DFT results

Ga1 O5 Sr2 Y1 [P21/c] was studied in r2SCAN+U, where its net moment equals 0.00 μB per atom.
Within r²SCAN, Ba3 La1 O12 Ti1 V3 [R-3m] (remark: the magnetic order is undecided) is found to have a largest atomic moment of 1.24 μB, a magnetisation of 0.19 T, a size of the spin polarisation at Fermi level of 100 % and a lead of parallel spins over the best other order of 1 meV per magnetic atom.
Sc2GaN3 [Imm2] was studied in r²SCAN, where its volume equals 11.9 Å³ per atom.
Within HSE06+D3, F8 Mo1 V1 [C2/m] is found to have a largest atomic moment of 1.00 μB, a magnetisation of 0.00 T and a lead of parallel spins over the best other order of -22 meV per magnetic atom.
Within r²SCAN, Al2 B1 Ga1 N4 [Pmn21] is found to have a density of 4.23 g/cm³, an energy above competing phases of 153 meV/atom and a cohesive energy of 5.59 eV/atom.
Pt1 Zr1 [Cmcm] was studied in r²SCAN, where its volume equals 19.1 Å³ per atom. Experimentally, Pt1 Zr1 (Pm-3m) has a volume of 18.13 Å³/atom (diffraction).
Ba2 Nb1 O6 Rh1 [Fm-3m] was studied in r²SCAN, where its electronic permittivity by r2SCAN equals 6.55.
Fe3O5 [C2/c] was studied in r2SCAN+U, where its energy of formation equals -1.51 eV per atom.
Cu5 Nd4 O11 [C2/m] was studied in r²SCAN, where its energy of formation equals -2.17 eV per atom.
Li2CoMn7Fe2W4O24 [P1] was studied in r2SCAN+U, where its energy of formation equals -2.08 eV per atom.
ZrGeTe3 [Fdd2] was studied in r2SCAN+rVV10, where its net moment equals 0.00 μB per atom.
Within G0W0 with the Wannier-Mott model (from r2SCAN), Ge1 Li1 S4 Sc1 [Cmcm] (remark: estimated for the indirect exciton, with the direct one at 1.48 eV, and with the binding by the Wannier-Mott model) is found to have a theoretical optical gap by G0W0 and the Bethe-Salpeter equation of 1.19 eV.